Compound, Symmetry, Case, observed, Method, Remark, V/N [A^3/atom]
Nb3Ru2Al7, Fmmm, -, -, MACE-MPA-0 (machine-learned potential), -, 15.8
Na3PAs2Cl2, Fmm2, -, -, PBEsol, -, 23.5
ReFe9, P-6m2, -, -, PET-OMat-S (machine-learned potential), -, 11.4
ordered Ba0.5Sr0.5ZrO3, I-42m, -, -, PBEsol, -, 14.1
TaSnSe4, P2/m, -, -, rev-vdW-DF2, -, 25.0
In5AlP6, Cm, +3% [001] uniaxial strain, -, SevenNet-0 (machine-learned potential), -, 25.7
Cd5S2SeTe2, R3m, -, -, PET-MAD-S 1.6 (machine-learned potential), -, 29.8
simple cubic Sn, -, -, Sn (I41/amd): volume 27.05 Å³/atom (diffraction), SevenNet-l3i5 (machine-learned potential), -, 29.5
Hf2ZrSSe5, P3m1, +0.5% biaxial strain in the (0001) plane, -, PBE+D3(BJ), -, 24.0
Nb2ZrTi2N5, Cm, -, -, PET-OMat-S (machine-learned potential), -, 10.7
Cu3BrI2, Cc, -, -, GFN1-xTB (tight binding), -, 28.0
CdSnO3, R32, -, -, PBE+D3(BJ), -, 13.3
AlB2-type ThAl2, -, +1.2% [0001] uniaxial strain, unstrained ThAl2 (P6/mmm): volume 23.13 Å³/atom (diffraction), r²SCAN+rVV10, -, 23.4
tetragonal Ta5Si3, -, +0.5% equibiaxial strain in (110), unstrained Ta5Si3 (I4/mcm): volume 15.44 Å³/atom (diffraction), PET-MAD-S 1.6 (machine-learned potential), -, 15.9
ZrSnS4, C2/m, -, -, PBE+D3(BJ), -, 22.2
TaCSi, Fdd2, P = 1.5 GPa, -, PET-OMAD-S (machine-learned potential), doubtful: it relaxed to a cell whose proportions differ from the given one's by over 8%, 11.6
InP, P-6m2, -, InP (F-43m): volume 25.41 Å³/atom (diffraction), MS2, -, 21.2
B2 MgY, -, -, volume 27.37 Å³/atom (diffraction), PBE, -, 27.5
ordered Al0.5Ga0.5N, R3m, -, -, MACE-MPA-0 (machine-learned potential), -, 11.2
Pt6ZnSn, P4/mmm, -, -, PBEsol, -, 15.4
Ta2Ru3Ni3, Pmmm, -, -, PBE, -, 13.6
Zn3SSeTe, P3m1, +0.75% equibiaxial strain in (0001), -, PBE+D3(BJ), -, 23.5
BaPt2S3, P4_12_12, -, volume 23.55 Å³/atom (diffraction), PBE, -, 24.4
ordered Sn0.0625Ge0.0625Si0.875, P-42m, -, -, MACE-MPA-0 (machine-learned potential), -, 21.5
ReO3-type AlF3, -, -, AlF3 (R-3c): volume 10.92 Å³/atom (diffraction), PBE, -, 12.2
PtRhCo2, R-3m, -, -, MACE-MPA-0 (machine-learned potential), -, 13.4
TiS, P6_3/mmc, -1.5% [11-20] uniaxial strain, unstrained TiS (P63/mmc): volume 15.18 Å³/atom (diffraction), vdW-DF-C09, -, 14.4
ordered Ba0.5Ca0.5SnO3, Pmm2, -, -, SevenNet-l3i5 (machine-learned potential), -, 14.2
Zn2As2O7, C2/m, -, "Zn2As2O7 (C2/c): volume 12.13 Å³/atom (240 K, diffraction)", revPBE+D3(BJ), -, 12.2
GaVO4, Cmmm, -, -, rSCAN, -, 9.8
Be4TiV, F-43m, +1.6% biaxial strain in the (110) plane, -, CHGNet 0.3.0 (machine-learned potential), -, 10.5
YTiO3, P63/mmc, -, "YTiO3 (Pnma): volume 11.55 Å³/atom (293 K, diffraction)", PBE, -, 12.9